Computed values

Q: What does r²SCAN give for Zr2NbCo2 (Immm) (+3.6% biaxial strain in the (001) plane)?
A: The calculated bandgap energy is 0.00 eV.

Q: What does HSEsol+SOC give for orthorhombic CdGeO4Pb (Pmc21) (+1.6% biaxial strain in the (100) plane, other dimensions held) (remark: doubtful)?
A: The calculated bandgap energy is 0.33 eV.

Q: What does PBEsol give for tetragonal BaGeNiSn2 (I4mm)?
A: The calculated bandgap energy is 0.00 eV.

Task: estimate the revTPSS result for LaNiCuSi (P63mc) (on the lattice of SrNiCuSi).
Answer: calculated bandgap energy 0.00 eV

Q: What does HSE06 give for trigonal ordered Si0.4375Ge0.5625 (P3m1)?
A: The calculated bandgap energy is 0.79 eV.

Task: estimate the r²SCAN result for monoclinic Ag2O2Pb (C2/c) (-1.2% biaxial strain in the (010) plane).
Answer: calculated bandgap energy 1.54 eV

Task: estimate the HSE06 result for orthorhombic NbO5V (Pmn21) (+2.4% biaxial strain in the (001) plane).
Answer: calculated bandgap energy 3.35 eV

Q: What does HSE06 give for BeZn3Se4 (P-4m2)?
A: The calculated bandgap energy is 2.89 eV.

Q: What does DD-r2SCANH give for CsBrF2 (Pnnm) (at 2 GPa)?
A: The calculated bandgap energy is 7.59 eV.

Task: estimate the r²SCAN result for trigonal Ba2MgS3 (P-3m1).
Answer: calculated bandgap energy 2.40 eV

Task: estimate the AM05 result for delafossite CuO2Y (R-3m).
Answer: calculated bandgap energy 2.67 eV
In experiments on CuO2Y (phase not stated), the optical gap is 3.5 eV.

Task: estimate the PBEsol result for orthorhombic N4TiVW2 (Amm2).
Answer: calculated bandgap energy 0.00 eV

Task: estimate the HSE06 result for monoclinic BaNb2O6 (C2/m).
Answer: calculated bandgap energy 5.00 eV
As measured, BaNb2O6 (C2221) has a band gap of 3.77 eV (powder, diffuse reflectance).

Task: estimate the HSE06 result for tetragonal O4WZn (I41/a).
Answer: calculated bandgap energy 3.53 eV

Task: estimate the sX-LDA result for cubic AuMgPdY (F-43m).
Answer: calculated bandgap energy 0.00 eV

Q: What does HSE06 give for Ga4Se3S5 (P1) (+2.4% biaxial strain in the (001) plane, other dimensions held)?
A: The calculated bandgap energy is 1.86 eV.